Calculations on orthorhombic MgSiN2 in Pna21 (+6.75% shear strain between [010] and [001]) with HSE06+D3(BJ) yield a calculated electronic band gap of 5.5 eV. In experiments on unstrained MgSiN2 (wurtzite-type superstructure, orthorhombic, Pna21), the band gap is 5.6 eV (powder, X-ray absorption and emission spectroscopy).
With GFN1-xTB (tight binding), we obtain for WS2 in P63/mmc (-2.4% biaxial strain in the (0001) plane) a calculated electronic band gap of 1.8 eV. Experimentally, unstrained WS2 (layer-type, P63/mmc) has a band gap of 1.35 eV.